Simulation summary

Task: estimate the a dielectric-dependent hybrid + spin-orbit coupling result for K0.5Ag0.5NbO3/BaTiO3 on BiScO3(001) (remark: this method failed a lab check: barrier for electrons).
Answer: electron barrier from K0.5Ag0.5NbO3 into BaTiO3 0.341 eV

Q: What does r2SCAN+rVV10 give for the Cu2HgGeS4 (001) [I-42m]/Ga2AsP (001) [P-4m2] [zincblende (100)] interface?
A: The ideal work of separation is 1.49 J m⁻², the closest atomic contact across the interface is 2.24 Å and the potential step due to the interface dipole is -0.770 eV.

Task: estimate the r2SCAN+rVV10 result for Ba(110) on Nb2C(01−12) (anti-CdI2 structure).
Answer: ideal work of separation 1.59 J m⁻², work of adhesion (capped at twice the metal surface energy) 0.798 J m⁻², contact angle 0 deg and equilibrium interface separation deq 2.30 Å

Q: What does r2SCAN+rVV10 give for monolayer arsenene contacted by Au (100)?
A: The unrelaxed W_sep is 0.925 J m⁻², the interfacial separation d_int is 2.47 Å, the work function Φ of the contact is 5.18 eV and the change in E_vac after adding the 2D layer is -0.796 eV.

Task: estimate the r2SCAN+rVV10 result for the LaSe (100) [Fm-3m]/W (110) [Im-3m] interface.
Answer: ideal work of separation 2.10 J m⁻², closest atomic contact across the interface 2.66 Å and V_CPD -2.71 eV

Task: estimate the r2SCAN+rVV10 result for the Ti3SiC2 (0001) [P63/mmc]/AlAs (111)A [F-43m] interface (remark: this method failed a lab check: work of separation).
Answer: ideal work of separation 3.00 J m⁻²

Q: What does r²SCAN give for HfGe2 on AlGaAs2(001)?
A: The interface energy is 0.00979 J m⁻².

Q: What does r2SCAN+rVV10 give for the Bi (0001) [R-3m]/Gd2BiO2 (001) [I4/mmm] interface, coincidence cell 4?
A: The ideal work of separation is 1.72 J m⁻², the closest atomic contact across the interface is 3.20 Å and the V_CPD is 0.247 eV.

Q: What does r2SCAN+rVV10 give for a Sn (100) coating on SrF2 (110) (remark: this method failed a lab check: a work of adhesion's change between two substrates)?
A: The ideal work of separation is 0.320 J m⁻², the work of adhesion (capped at twice the metal surface energy) is 0.325 J m⁻² and the contact angle is 117 deg.

Task: estimate the r2SCAN+rVV10 result for a Pd (001) coating on Ti-terminated PbTiO3 (100) (remark: this method failed a lab check: a work of adhesion's change between two substrates).
Answer: ideal work of separation 1.43 J m⁻², work of adhesion (capped at twice the metal surface energy) 1.43 J m⁻² and contact angle 109 deg

Q: What does r2SCAN+rVV10 with HSE06 band edges give for Zn2SnO4 (100) [Imma] [spinel (110)] with a MgF2 (110) [P42/mnm] overlayer, coincidence cell 2?
A: The hole barrier from MgF2 into Zn2SnO4 is -3.86 eV and the electron barrier from Zn2SnO4 into MgF2 is 2.96 eV.

Q: What does r2SCAN+rVV10 with HSE06 band edges give for ZnS (10-10) [P63mc] [4H polytype] with an Y3TaO7 (110) [C2221] overlayer?
A: The hole barrier from Y3TaO7 into ZnS is -1.40 eV and the electron barrier from ZnS into Y3TaO7 is 0.224 eV.

Q: What does r2SCAN+rVV10 with HSE06 band edges give for Fm-3m LiH(100) on P21/m Bi2In4S9(100)?
A: The hole barrier from LiH into Bi2In4S9 is 1.83 eV and the electron barrier from Bi2In4S9 into LiH is 3.49 eV.

Q: What does r²SCAN give for C40 TaSi2?
A: The modulus of rigidity (G) is 157 GPa and the elastic modulus is 371 GPa.
When it is measured, the shear modulus is 151 GPa (295 K, resonant ultrasound spectroscopy) and the Young's modulus is 359 GPa (295 K, resonant ultrasound spectroscopy).

Q: What does r2SCAN+rVV10 give for the Ti (0001) [P63/mmc]/SrZn2As2 (10-11) [P-3m1] interface?
A: The closest atomic contact across the interface is 2.56 Å and the potential step due to the interface dipole is 1.73 eV.

Q: What does r2SCAN+rVV10 give for orthorhombic ScPt2Si in Cmcm, no. 63?
A: The W_adh with MgO(001) (DFT, r²SCAN+rVV10) is 1.04 J m⁻².